crystal & symmetry & system & functional & remark & result & experiment \\
\hline
PdAuCa$_2$ & P4/mmm & - & rev-vdW-DF2 & - & softest optical mode frequency at q = 0 (negative if unstable) 38.67 cm^-1 & - \\
Y$_2$MgN & P6$_3$/mmc & - & hybrid DFT (HSE06) & - & density of states within about 0.2 eV of the Fermi energy 0.856 states/eV per atom & - \\
BaSrMgTe3 & Cmcm & on the lattice of BaCaMgTe3 & DFT-PBEsol & without LO-TO splitting & ω$_{max}$(Γ) 270 cm^-1 & - \\
Co5Al3 & Im-3m & - & DFT (LDA) & - & density of states within about 0.2 eV of the Fermi energy 1.222 states/eV per atom; spin polarisation in the vicinity of the Fermi level -55.37 %; maximum atom-resolved spin moment 1.057 μB & - \\
AuNiAg$_4$ & P4/mmm & at the lattice parameters of Rh$_4$NiAu & DFT (r2SCAN) & - & average nearest-neighbor distance 2.623 angstrom; avg. NN distance at the Ag site (12 neighbors) 2.707 angstrom & - \\
HfNb$_2$TaC$_4$ & P3m1 & - & r2SCAN+rVV10 & - & V/N 13.5 Å³ per atom & - \\
K2ThGeSeS3 & Pm & - & DFT-PBEsol & doubtful & hole eff. mass (directional harmonic avg.) 0.604 m_0 & - \\
SiC$_3$N$_4$ & Pm & - & DFT (r2SCAN) & - & V/N 7.4 Å³ per atom & - \\
SbB3P2As2 & P3m1 & - & GFN1-xTB (tight binding) & - & density of states within about 0.2 eV of the Fermi energy 0.161 states/eV per atom; G$_{VRH}$ 70.30 GPa; Young's modulus (Voigt–Reuss–Hill average) 179.3 GPa; C$_{11}$ 272.1 GPa; C$_{12}$ 111.3 GPa; C$_{13}$ 30.06 GPa & - \\
SrRhSn & P4/nmm & +3% uniaxial strain along [110], other dimensions held & DFT (r2SCAN) & - & softest optical mode frequency at q = 0 (negative if unstable) 71.61 cm^-1 & - \\
Mg$_2$Ge$_4$Te$_2$SSe$_3$ & Cm & - & DFT (r2SCAN) & - & heat of formation -0.48 eV per atom & - \\
CdO & P6$_3$/mmc & - & PET-OMAD-S (machine-learned potential) & - & V/N 15.2 Å³ per atom & CdO (Fm-3m): volume 12.95 Å³/atom (diffraction) \\
Hf$_2$Mg$_2$AsP$_3$ & Pm & - & r2SCAN+D3(BJ) & - & V/N 18.8 Å³ per atom & - \\
AuCs$_3$Br$_2$ & I4/mmm & at the lattice parameters of Cs$_3$AuI$_2$ & hybrid DFT (HSE06) & - & calculated lowest direct band-gap energy E$_{dir}$ 3.431 eV & - \\
BaGeF4 & Amm2 & - & DFT-PBEsol & - & V/N 17.8 Å³ per atom & - \\
Zn$_7$CdS$_5$Se$_3$ & P3m1 & - & PET-OMat-S (machine-learned potential) & - & V/N 22.2 Å³ per atom & - \\
TiHf$_3$P$_4$ & P3m1 & at 5 GPa & r2SCAN+SOC & - & V/N 16.8 Å³ per atom & - \\
Li2O & Fm-3m & +4.5% uniaxial strain along [001] & rigid-ion Morse (force field) & - & V/N 8.3 Å³ per atom & unstrained Li2O (Fm-3m): volume 8.19 Å³/atom (diffraction) \\
löllingite (FeAs$_2$) & - & at 4 GPa & TM & - & V/N 14.3 Å³ per atom & FeAs2 (Pnnm) at ambient pressure: volume 15.23 Å³/atom (diffraction) \\
HgZnS$_2$ & P3m1 & - & Stillinger-Weber (force field) & - & C$_{44}$ 22.66 GPa; ν (Hill average) 0.353; polycrystalline longitudinal sound velocity 4.471 km s⁻¹; polycrystalline transverse sound velocity 2.132 km s⁻¹; θ$_D$ from elastic constants 253.6 K & - \\
AlPd & P2$_1$3 & - & OFR2 & - & heat of formation -0.90 eV per atom & AlPd (phase not stated): formation enthalpy -185 kJ/mol, or -0.958 eV/atom \\
Bi$_4$AlIn$_3$ & R3m & - & hybrid DFT (HSE06) & - & density of states within about 0.2 eV of the Fermi energy 0.037 states/eV per atom & - \\
Ni$_3$NbSi$_4$ & R3 & - & DFT-PBEsol & without LO-TO splitting & ω$_{max}$(Γ) 426 cm^-1 & - \\
SnPt$_2$Sc & P6$_3$/mmc & - & r2SCAN+D3(BJ)-ATM & - & heat of formation -1.04 eV per atom & - \\
Cd$_5$OTe$_4$ & I-4m2 & - & DFT-PBEsol & - & heat of formation -0.42 eV per atom & - \\
SnW$_2$S$_3$Se$_3$ & Cm & - & rVV10 & - & heat of formation -0.38 eV per atom & - \\
GaCuZr & F-43m & - & rMS-RPBEl & - & heat of formation -0.43 eV per atom & - \\
Nb & Fddd & at 6 GPa & DFT-PBEsol & - & softest optical mode frequency at q = 0 (negative if unstable) 16.92 cm^-1 & - \\
CaTe & P6$_3$/mmc & uniaxial strain ε = +1% along [1-100] & vdW-DF3-opt1 & - & V/N 31.8 Å³ per atom & unstrained CaTe (Fm-3m): volume 31.93 Å³/atom (diffraction) \\
B$_2$Cl$_3$I$_3$ & Pm & at 1.5 GPa & r2SCAN+D3(BJ) & - & V/N 29.3 Å³ per atom & - \\
TaBiO$_4$ & C2/c & - & DFT (LDA) & - & calculated bandgap energy 2.89 eV & TaBiO4 (P-1): band gap 3.06 eV (powder, UV-vis diffuse reflectance) \\
In5As4Sb & R3m & at 2 GPa & DFT (r2SCAN) & - & lattice parameter along the a axis 4.335 angstrom; c-axis length 53.12 angstrom; ρ 5.738 g cm⁻³; average nearest-neighbor distance 2.631 angstrom; distance from arsenic to the closest atom in its first coordination shell 2.607 angstrom; first-shell As bond distance (max.) 2.639 angstrom & - \\